Simulation summary

When inverse Heusler Mn2CoSi is calculated with r2SCAN (remark: doubtful), the calculated energy gap is 0.00 eV.
We ran PBEsol on Ba2Pd4AuSb3 (P-4m2) and found that its density of states within about 0.2 eV of the Fermi energy is 0.485 states/eV per atom.
Experiment gives Ti (P63/mmc) a volume of 17.66 Å³/atom (diffraction). We ran HSE06 on omega-phase Ti and found that its atomic volume is 16.9 Å³ per atom.
When Na2SrSe2 (P-3m1) is calculated with PBEsol, the C13 is 21.95 GPa, the C33 is 51.37 GPa, the C44 is 22.77 GPa, the ν_H is 0.255, the longitudinal wave velocity of the polycrystalline aggregate is 4.095 km s⁻¹ and the polycrystalline transverse sound velocity is 2.349 km s⁻¹.